How well do first-principles methods describe C14H14CdCl2N2O (P-1)?

Volume: experiment: 11.64 Å³/atom (293 K, diffraction) | calculated: HSE06+D3 11.23 Å³/atom; r²SCAN+rVV10 10.81 Å³/atom; r²SCAN+D3(BJ) 10.93 Å³/atom; rVV10 10.93 Å³/atom